Crystal & Symmetry & System & Functional & Result & observed \\
\hline
AgCsBr$_{2}$ & - & slab cut parallel to the (100) plane, roughly 10 Å in thickness, outermost Ag sites occupied by Cu & HSEsol & theoretical smallest direct gap 3.576 eV & - \\
Si4CGe3 & I-42m & (100) surface, 13.1 Å film & HSE06 & theoretical smallest direct gap 0.451 eV & - \\
CaCsBr$_{3}$ & Cmcm, no. 63 & (110) facet, 12.4 Å thick film & HISS & theoretical smallest direct gap 5.792 eV & - \\
Fe$_{4}$HfGe$_{6}$ & I$\bar{4}$2m, no. 121 & - & OFR2 & theoretical smallest direct gap 0.414 eV & - \\
Ga$_{2}$PBi & I$\bar{4}$2d, no. 122 & (110) facet, 6.2 Å thick film & HISS & theoretical smallest direct gap 0.863 eV & - \\
AlGaBa & P4/nmm, no. 129 & (100) facet, 4.4 Å thick film & optB88-vdW & theoretical smallest direct gap 0.287 eV & - \\
SnPb$_{3}$SSe$_{3}$ & Cm, no. 8 & - & HSE06 & theoretical smallest direct gap 0.637 eV & - \\
Ga$_{2}$InSc$_{2}$N$_{5}$ & C2/m, no. 12 & - & HSE06 & theoretical smallest direct gap 3.248 eV & - \\
CuScSe$_{2}$ & P3m1, no. 156 & (11$\bar{2}$0) facet, 3.9 Å thick film & HISS & theoretical smallest direct gap 2.794 eV & - \\
HfBaSe$_{3}$ & Cmcm, no. 63 & - & HSE06 & theoretical smallest direct gap 1.204 eV & - \\
AlIn$_{2}$NP$_{2}$ & Imm2, no. 44 & (010) facet, 5.9 Å thick film & HSE06 & theoretical smallest direct gap 0.447 eV & - \\
PbCsI$_{3}$ & Cmcm, no. 63 & (110) facet, 9.0 Å thick film & mTASK & theoretical smallest direct gap 3.874 eV & - \\
Sn$_{3}$GeSi$_{2}$ & Cm, no. 8 & (010) facet, film thickness: 6.4 Å, termination: H & HISS & theoretical smallest direct gap 2.163 eV & - \\
Mg2HgZnS4 & P3m1 & (11-20) surface, 4.0 Å film & HSEsol & theoretical smallest direct gap 3.584 eV & - \\
AgSrP & P6$_{3}$/mmc, no. 194 & - & HISS & theoretical smallest direct gap 1.279 eV & - \\
Zn$_{2}$SnCdTe$_{4}$ & I$\bar{4}$, no. 82 & - & HSE06 & theoretical smallest direct gap 1.849 eV; directional harmonic mean hole mass ⟨1/m$_{h}$*⟩⁻¹ 0.477 m0 & - \\
Zn$_{2}$CdSeTe$_{2}$ & I$\bar{4}$m2, no. 119 & (100) facet, 4.3 Å thick film & HSEsol & theoretical smallest direct gap 2.574 eV & - \\
ZrMgN$_{2}$ & I4$_{1}$/amd, no. 141 & (110) facet, 14.1 Å thick film & HISS & theoretical smallest direct gap 2.384 eV & - \\
ZrTl$_{2}$Br$_{6}$ & C2/m, no. 12 & - & HSE12 & theoretical smallest direct gap 4.106 eV; directional harmonic mean hole mass ⟨1/m$_{h}$*⟩⁻¹ 1.512 m0 & - \\
Hf$_{2}$N$_{2}$Se & Immm, no. 71 & (100) facet, 7.1 Å thick film & PBEsol & theoretical smallest direct gap 1.485 eV & - \\
ordered Cd$_{0.8}$Zn$_{0.2}$Se & R3m, no. 160 & (11$\bar{2}$0) facet, 8.5 Å thick film & HSE06 & theoretical smallest direct gap 2.310 eV & - \\
ZrCdF$_{6}$ & Fm$\bar{3}$m, no. 225 & (001) facet, 12.7 Å thick film & HSEsol & theoretical smallest direct gap 7.637 eV & - \\
RbNaO & P4/nmm & - & r2SCAN & theoretical smallest direct gap 3.039 eV & - \\
ZnBe$_{2}$Te$_{3}$ & Cc, no. 9 & (010) facet, 18.3 Å thick film & r2SCAN & theoretical smallest direct gap 2.533 eV & - \\
ordered PbSe$_{0.5}$Te$_{0.5}$ & I4$_{1}$/amd, no. 141 & (100) facet, 6.3 Å thick film & HISS+SOC & theoretical smallest direct gap 1.405 eV & bulk PbSe0.5Te0.5 (alloy, Fm-3m): band gap 0.3 eV (300 K, optical gap) \\
Si$_{2}$CGe & C2, no. 5 & (100) facet, 17.2 Å thick film & HSE06 & theoretical smallest direct gap 0.986 eV & - \\
VLaO$_{4}$ & I4$_{1}$/a, no. 88 & (001) facet, 8.9 Å thick film & HISS & theoretical smallest direct gap 5.292 eV & - \\
CdCaBaPAs & Cmc2$_{1}$, no. 36 & - & HSE06 & theoretical smallest direct gap 1.594 eV & - \\
Cd$_{3}$LiCsO$_{4}$ & Cm, no. 8 & - & PBEsol+D3(BJ) & theoretical smallest direct gap 0.969 eV & - \\
WCa$_{2}$O$_{5}$ & C2, no. 5 & (001) facet, 5.4 Å thick film & HSE06 & theoretical smallest direct gap 5.199 eV & - \\
Al$_{2}$GaBP$_{4}$ & P3m1, no. 156 & (11$\bar{2}$0) facet, 3.7 Å thick film & HSE03 & theoretical smallest direct gap 1.872 eV & - \\
KScTi2O6 & C2/c & (001) surface, 11.7 Å film & HISS & theoretical smallest direct gap 5.858 eV & - \\